First-principles data

We ran r2SCAN on the orthorhombic RhPtPd2Ga2(110) surface (space group Pmc21) (3.6 Å film) and found that its mean distance to the closest neighbouring atom is 2.486 Å, its geometric slab thickness excluding atomic radii is 2.519 Å and its smallest interatomic separation is 2.442 Å.
When the (110) surface of V2FeNiSn2 (space group I-42d) (6.1 Å film) is calculated with MACE-MPA-0 (machine-learned potential), the γ_surf is 1.4 J m-2.
We ran MS2 on orthorhombic GaAl2As3 (space group Pmn21) (remark: doubtful: it includes the strain energy of another functional's geometry) and found that its formation energy is -0.5 eV per atom.
We ran r2SCAN+rVV10 on a neutral Ge monovacancy (V_Ge) (site 9 of 11) in orthorhombic SnGe15 (space group Amm2) (32-atom cell, Sn-rich) (remark: doubtful: it includes the strain energy of another functional's geometry) and found that its defect formation energy is 2.8 eV.
We ran PBEsol on trigonal AlGeO3 (space group P-31m) and found that its formation energy is -2.3 eV per atom.
When LaCuO3 (space group Pbcm) is calculated with r2SCAN, the me* is 2.30 mₑ.
We ran PBEsol on cubic YPtPdIn (space group F-43m) and found that its lowest optical phonon frequency at Γ (imaginary shown as negative) is 71.63 cm^-1.
We ran r2SCAN+D3(BJ)-ATM+SOC on an atomically thin sheet of rhombohedral SiSbSe3 (space group R-3) (1 layer) and found that its energy of cleavage is 0.2 J m-2.
When substitutional Au on the Mo site (Au_Mo) in trigonal MoP (space group P3m1) (1 in 18) is calculated with AM05, the electronic density of states near the Fermi level (within about 0.4 eV) is 0.389 states/eV per atom.
We ran PBEsol+D3(BJ)+SOC on rhombohedral Sr2SeBr2 (space group R-3m) and found that its calculated minimum vertical band gap is 3.396 eV.
We ran HISS on an atomically thin sheet of monoclinic HfSeTe (space group Cm) (1 layer) (remark: doubtful: this k-mesh is coarse for a metal) and found that its ionization potential is 5.4 eV.
When substitutional As on the Ru site (As_Ru) in CsCl-type RuSi (space group Pm-3m) (1 in 16) is calculated with r2SCAN, the substitution energy E_sub is 5.5 eV.
When K2In2I5Br (space group P1) is calculated with HSE06, the volume is 44 Å³ per atom.
We ran r2SCAN on an atomically thin sheet of SbBO3 and found that its ionization potential is 6.2 eV.
When a neutral native S interstitial (S_i) in orthorhombic Rb2Pt3S4 (space group Fmmm) (36-atom cell) is calculated with RS-DDH, the calculated width of the largest electronic gap close to EF is 2.564 eV and the calculated highest occupied to lowest unoccupied eigenvalue gap is 2.564 eV.
We ran r2SCAN on a neutral As interstitial in MnTi3C2As2 (space group P3m1) (32-atom cell, from the pure elements) and found that its defect formation energy is 6.4 eV.
We ran PBEsol on Pb substituting for Si in Hf3Si2 (space group P4/mbm) (1 in 12) and found that its electronic density of states near the Fermi level (within about 0.4 eV) is 0.641 states/eV per atom.
When the tetragonal RuRh2NiAl4(110) surface (space group P4mm) (4.2 Å film) is calculated with r2SCAN+rVV10, the γ_surf is 2.5 J m-2.
We ran r2SCAN on a neutral P vacancy (site 3 of 5) in In5GaP5As (space group Pmm2) (24-atom cell, from the pure elements) (remark: doubtful) and found that its defect formation energy is 2.7 eV.
When trigonal Pb6Se5Te (space group P-3m1) is calculated with HSEsol, the calculated band gap is 0.8 eV.
We ran PBEsol on the trigonal LaScNi2Sn2(10-10) surface (space group P-3m1) (7.6 Å film) and found that its γ_surf is 1.7 J m-2.
When substitutional Ge on the P site (Ge_P) in monoclinic Zn2Sn2PAs3 (space group C2) (1 in 4) is calculated with rSCAN, the calculated width of the largest electronic gap close to EF is 0.261 eV and the calculated highest occupied to lowest unoccupied eigenvalue gap is 0.000 eV.
When As substituting for Sn (site 3 of 6) in SiSn (space group Pm) (1 in 12) is calculated with HSE06, the calculated width of the largest electronic gap close to EF is 0.378 eV and the calculated highest occupied to lowest unoccupied eigenvalue gap is 0.000 eV.
We ran r2SCAN+D3(BJ)-ATM on Ti5Se4 (space group I4/m) and found that its electronic density of states near the Fermi level (within about 0.2 eV) is 0.696 states/eV per atom.
We ran SevenNet-0 (machine-learned potential) on a neutral Ag monovacancy (V_Ag) in rhombohedral Rb5AgSb2 (space group R-3m) (32-atom cell, from the pure elements) and found that its defect formation energy is 0.8 eV.
Experimentally, MgZnO2 (alloy, P63mc) has a band gap of 4.5 eV (film). We ran PBEsol on the orthorhombic MgZnO2(010) surface (space group Pmc21) (5.6 Å film) and found that its calculated minimum vertical band gap is 2.081 eV.
We ran vdW-DF-C09 on the rhombohedral LaYP2(10-10) surface (space group R-3m) (10.6 Å film) and found that its ionization potential is 3.2 eV.
We ran r2SCAN on a neutral As monovacancy (V_As) (site 1 of 2) in monoclinic Al6P3As2Sb (space group Cm) (36-atom cell, from the pure elements) and found that its defect formation energy is 4.2 eV.
We ran HSE06 on the monoclinic Sc3GaN4(010) surface (space group C2/m) (6.2 Å film) and found that its ionization potential is 4.4 eV.
When a neutral Cr monovacancy (V_Cr) in cubic AuCr4GaS8 (space group F-43m) (28-atom cell) is calculated with WC (remark: not the ground state), the calculated highest occupied to lowest unoccupied eigenvalue gap is 0.045 eV.
We ran r2SCAN+SOC on a neutral native Ta interstitial (Ta_i) in rhombohedral TaNb5C3 (space group R3) (36-atom cell) (remark: doubtful: the average over energy may be far from the value at the Fermi level itself, and can even change the other way) and found that its electronic density of states near the Fermi level (within about 0.4 eV) is 0.392 states/eV per atom.
We ran r2SCAN on AuZn5 (space group P-62m) and found that its cell length a is 4.790 Å, its cell length c is 4.380 Å, its density ρ is 9.994 g cm⁻³, its mean distance to the closest neighbouring atom is 2.705 Å and its smallest interatomic separation is 2.699 Å.